{"compound": "4H-carborundum", "space_group": "P6₃mc", "system": "initial space group P63mc", "method": "DFT-r2SCAN", "remark": "doubtful: it includes the strain energy of another functional's geometry", "energy relative to the P3m1 phase [meV atom⁻¹]": -0.78}
{"compound": "In4 S1 Se2 Te1", "space_group": "Fmm2", "system": "-3% (001) biaxial strain", "method": "DFT-r2SCAN", "cell parameter a [Å]": 6.633, "b lattice parameter [Å]": 11.31, "unit-cell edge length c [Å]": 12.00, "mass density [g cm⁻³]": 5.733, "nearest-neighbor distance averaged over all atoms [Å]": 2.765, "minimum first-shell distance around In [Å]": 2.489}
{"compound": "Ca1 O4 Rh2", "space_group": "Fd3̄m", "method": "DFT-PBEsol", "theoretical band gap [eV]": 1.09}
{"compound": "BiGa2N3", "space_group": "P3m1", "method": "DFT-PBE", "V/N [A^3/atom]": 14.5}
{"compound": "InAlP2", "space_group": "P3m1", "system": "+1% biaxial strain in the (0001) plane, other dimensions held", "method": "HSE06@PBE", "theoretical band gap [eV]": 1.94, "measured": "Al0.5In0.5P (alloy, F-43m): smallest direct gap = 2.61 eV (film, 6e+17 carriers per cm³, p-type cladding layer in laser structure, photoreflectance)"}
{"compound": "BiSbS4", "space_group": "P-6m2", "method": "DFT-PBEsol", "V/N [A^3/atom]": 22.4}
{"compound": "GeSi5C6", "space_group": "P3m1", "method": "DFT-PBE", "mass density [g cm⁻³]": 3.663, "nearest-neighbor distance averaged over all atoms [Å]": 1.902, "cell parameter a [Å]": 3.121, "unit-cell edge length c [Å]": 15.32, "mean bond length between the Ge site and its 4 nearest neighbours [Å]": 1.954}
{"compound": "Al1 As2 Ga2 P1", "space_group": "I4̄m2", "method": "DFT-r2SCAN", "remark": "doubtful", "electron effective mass [m₀]": 0.17}
{"compound": "CuInW2O8", "space_group": "P2", "method": "LAK", "remark": "doubtful", "directionally averaged hole effective mass (harmonic mean) [m₀]": 2.859}
{"compound": "AgAl", "space_group": "R-3m", "system": "-3% uniaxial strain along [1-100]", "method": "EAM (force field)", "V/N [A^3/atom]": 16.5}
{"compound": "Se4 Ti1 Zr1", "space_group": "P2/m", "system": "-1.5% (100) biaxial strain", "method": "PBE+D3(BJ)", "V/N [A^3/atom]": 21.9, "measured": "unstrained Se4 Ti1 Zr1 (P2/m): volume = 23.13 Å³/atom (diffraction)"}
{"compound": "As1 Cl1 Ti1", "space_group": "P3m1", "system": "+1% (0001) biaxial strain", "method": "PBEsol0", "theoretical smallest valence-to-conduction band gap at the same k-point [eV]": 2.341}